crystal; symmetry; case; method; result; lab value
ordered Ta0.6Nb0.4C; R-3m, no. 166; ε_[11-20] = +1%, uniaxial; PET-OMat-S (machine-learned potential); volume 11 Å³/atom; -
HfNbN2; P-6m2; -; DFT-PBEsol; formation energy per atom -1.6 eV per atom; -
ordered CuBr0.75Cl0.25; Pm-3m, no. 221; -; DFT-PBEsol; calculated band-gap energy 0.0 eV; -
bismuth; P4/nmm, no. 129; -; DFT-PBEsol; volume 33 Å³/atom; Bi (R-3m): volume 35.39 Å³/atom (diffraction)